Calculated properties

| crystal | space group | system | experimental value | functional | result |
|---|---|---|---|---|---|
| ordered Al0.5Ga1.5S3 | P1 | - | - | HSE06 | calculated lowest direct bandgap 3.091 eV |
| rutile lead dioxide | - | - | - | HSE06 | calculated lowest direct bandgap 0.487 eV |
| NaSnH | P21/m | - | - | HSE06 | calculated lowest direct bandgap 0.351 eV |
| AgCuAl2S4 | I-42m | - | - | DD-RSH-CAM | calculated lowest direct bandgap 3.121 eV |
| BaSrPtO3 | C2/m | - | - | HSE06 | calculated lowest direct bandgap 2.119 eV |
| SrCd2O3 | P-3m1 | - | - | HSE06 | calculated lowest direct bandgap 2.013 eV |
| tetragonal lanthanum niobate | - | -0.8% biaxial strain parallel to (001) | unstrained LaNbO4 (monoclinic fergusonite, C2/c): band gap 4.35 eV (powder, UV-vis diffuse reflectance) | HISS | calculated lowest direct bandgap 6.860 eV; E_strained − E_unstrained 1.543 meV per atom; average in-plane stress (tensile positive) -2.238 GPa |
| LuScTa2O8 | C2 | lattice fixed to that of YLuTa2O8 | - | r2SCAN | calculated lowest direct bandgap 4.410 eV |
| Rb2AuBr | P4/mmm | - | - | r2SCAN | calculated lowest direct bandgap 2.795 eV |
| Sr2Sb2O2S3 | C2/m | +2.4% biaxial strain parallel to (001) | unstrained Sr2Sb2O2S3 (P21/c): band gap 2.44 eV (powder, diffuse reflectance) | evGW0@r2SCAN | calculated lowest direct bandgap 2.033 eV |
| Ge3N4 | P31c | - | - | PBEsol0 | calculated lowest direct bandgap 4.574 eV |
| B6PAs3Sb2 | P3m1 | - | - | HSE06 | calculated lowest direct bandgap 1.909 eV |
| thortveitite (scandium disilicate) | - | +2.4% biaxial strain parallel to (001) | - | r2SCAN | calculated lowest direct bandgap 5.052 eV |
| ZrSiC2 | P3m1 | -2.4% biaxial strain in the (0001) plane | - | TASK | calculated lowest direct bandgap 0.893 eV |
| MgCd2S3 | I-4m2 | +0.5% uniaxial strain along [001] | - | HSE06 | calculated lowest direct bandgap 2.760 eV |
| In2BiSbS6 | Pmn21 | +1.5% biaxial strain parallel to (100) | - | RS-DDH | calculated lowest direct bandgap 2.596 eV |
| MgZrN2 | R-3m | -1% biaxial strain parallel to (0001) | - | HSE06 | calculated lowest direct bandgap 3.051 eV |
| cadmium orthogermanate | C2/m | lattice fixed to that of Cd2SnO4 | - | HSE06 | calculated lowest direct bandgap 1.471 eV |
| NaGaAs | C2/m | -3% biaxial strain parallel to (001) | - | B3LYP | calculated lowest direct bandgap 1.467 eV; E_strained − E_unstrained 10.33 meV per atom; average in-plane stress (tensile positive) -2.378 GPa |
| Y2Ge2O7 | C2/m | +2% biaxial strain in the (001) plane, other dimensions held | - | MVS | calculated lowest direct bandgap 4.998 eV |
| K2Sn2PSb | P3m1 | - | - | HSE12 | calculated lowest direct bandgap 0.830 eV |
| Ga2Al3P4As | Imm2 | - | - | HSE06 | calculated lowest direct bandgap 2.251 eV |
| Sr2HfO4 | Pbam | -3% biaxial strain parallel to (001) | - | vdW-DF-cx | calculated lowest direct bandgap 3.425 eV |
| HfZrS2Te2 | Cm | +1% biaxial strain in the (100) plane | - | HISS | calculated lowest direct bandgap 1.097 eV |